Computed values

Task: estimate the PBEsol result for α-Si3N4 [P31c] (+1.5% biaxial strain in the (0001) plane).
Answer: volume per atom 10.8 Å³ per atom
Experiment gives unstrained Si3N4 (P31c) a volume of 10.49 Å³/atom (diffraction).

Task: estimate the PET-OMAD-S+D3(BJ) (machine-learned potential) result for InGaAl2Sb4 (indium gallium aluminum antimonide) [P1] (Cm configuration, 46% heteroatomic pairs).
Answer: volume per atom 29.2 Å³ per atom

Task: estimate the r²SCAN result for ZrTiNb2N4 (zirconium titanium niobium nitride) [R3m] ((0001) in-plane biaxial strain of +1%).
Answer: volume per atom 10.9 Å³ per atom

Q: What does PBE give for Co6HfZr2Si6 (cobalt hafnium zirconium silicide) [C2/m] ((100) in-plane biaxial strain of +1%)?
A: The maximum first-shell Co–neighbour separation r_max is 2.254 Å and the lattice strain Δd/d0 of the (100) planes is -0.770 %.

Task: estimate the vdW-DF-C09 result for KLiNb2O6 [R3].
Answer: electron band mass 0.96 m₀

Task: estimate the PBEsol result for 27R-SiC [R3m] (uniaxially strained by +1% along [1-100]).
Answer: lattice parameter a 3.102 Å, c-axis lattice parameter 67.98 Å, D_calc 3.194 g/cc, nearest-neighbor distance averaged over all atoms 1.889 Å, minimum first-shell distance around C 1.888 Å and maximum first-shell C–neighbour separation r_max 1.897 Å
In the lab, unstrained SiC (27R, R3m) shows a = 3.08, c = 68 Å and a density of 3.21 g/cm³.

Task: estimate the PET-MAD-S 1.6 (machine-learned potential) result for B20 CoSi.
Answer: compression modulus 213 GPa
Experiment gives it a bulk modulus of 207 GPa.

Task: estimate the PBEsol result for NaScMn4As4 (sodium scandium manganese arsenide) [C2/m] ((010) in-plane biaxial strain of +2%).
Answer: volume per atom 15.8 Å³ per atom

Task: estimate the MACE-MPA-0 (machine-learned potential) result for Sb8Se3S [P3m1] (remark: doubtful: it includes the strain energy of another functional's geometry).
Answer: enthalpy of formation -0.10 eV atom⁻¹

Q: What does PBEsol give for MgCu2-type W2Zr (uniaxially strained by +2.4% along [111])?
A: The electronic DOS in a window of about ±0.2 eV centered on the Fermi energy is 0.456 states/eV per atom, the E_strained − E_unstrained is 8.149 meV per atom and the uniaxial stress (+ tensile, − compressive) is 6.184 GPa.

Task: estimate the PET-MAD-S 1.6 (machine-learned potential) result for SiSn [Pmma].
Answer: volume per atom 27.0 Å³ per atom

Task: estimate the PBEsol result for Na2H3CO4F [P21/m] ((010) in-plane biaxial strain of +2%, no out-of-plane cell relaxation).
Answer: electron band mass 0.59 m₀